DFT results

With r2SCAN, we obtain for AgRu3 (I4/mmm) a resistivity from phonons at 300 K (in the basal plane) of 23.43 μΩ cm, a resistivity from phonons at 300 K (along c) of 70.22 μΩ cm, an electron-phonon coupling constant λ of 1.038 and an electrons' mean free path at 300 K of 2.322 nm.

With r2SCAN, we obtain for purple gold (AuAl2) (+2% equibiaxial strain in (001), other strain components zero) a resistivity at 300 K of 7 μΩ cm. Measurements on unstrained AuAl2 (Fm-3m) find a resistivity of 8 μΩ cm.

Calculations on rock-salt strontium oxide (-2% isotropic strain within the (001) plane) with revPBE yield a computed smallest direct gap of 3.333 eV. Measurements on unstrained SrO (NaCl structure, Fm-3m) find a smallest direct gap of 5.79 eV (2 K, at X).

Calculations on fcc calcium (under 1.5 GPa) with PBEsol yield a mean Fermi velocity of 3.293 10⁵ m/s, a shear modulus (Hill average) of 7.97 GPa, a Young's modulus (Hill average) of 21.35 GPa, an elastic constant C11 of 26.89 GPa, an elastic constant C12 of 19.85 GPa and an elastic constant C44 of 13.64 GPa. In experiments on Ca (Fm-3m) at ambient pressure, the shear modulus is 8 GPa, the C11 is 22.8 GPa (single crystal), the C12 is 18.2 GPa and the C44 is 14 GPa (single crystal). In experiments on Ca (α (Cu type, fcc), Fm-3m) at ambient pressure, the Young's modulus is 19.6 GPa (348 K).

With PBEsol, we obtain for NaInS2 (R-3m) a lattice constant a of 3.800 Å, a lattice constant c of 19.89 Å, a density of 4.044 g/cm³, a mean distance to the nearest neighbour of 2.694 Å and a mean distance from In to its 6 nearest neighbours of 2.634 Å. When it is measured, a = 3.803, c = 19.89 Å (α-NaFeO2 type, X-ray diffraction).

With r2SCAN, we obtain for VNbC2 (P-6m2) a resistivity times mean free path, ρλ (in the basal plane) of 10.88 10⁻¹⁶ Ω m² and a resistivity times mean free path, ρλ (along c) of 5.875 10⁻¹⁶ Ω m².

With r²SCAN+D3(BJ), we obtain for rubidium azide (P4/mmm) (-1.5% isotropic strain within the (100) plane) an energy relative to the unstrained cell of 2.038 meV/atom and a mean in-plane stress, positive in tension of -0.981 GPa.

With MACE-MPA-0 (machine-learned potential), we obtain for strontium gallium tantalate (I4/m) a volume of 13 Å³/atom. Experimentally, it has a volume of 12.27 Å³/atom (298 K, diffraction).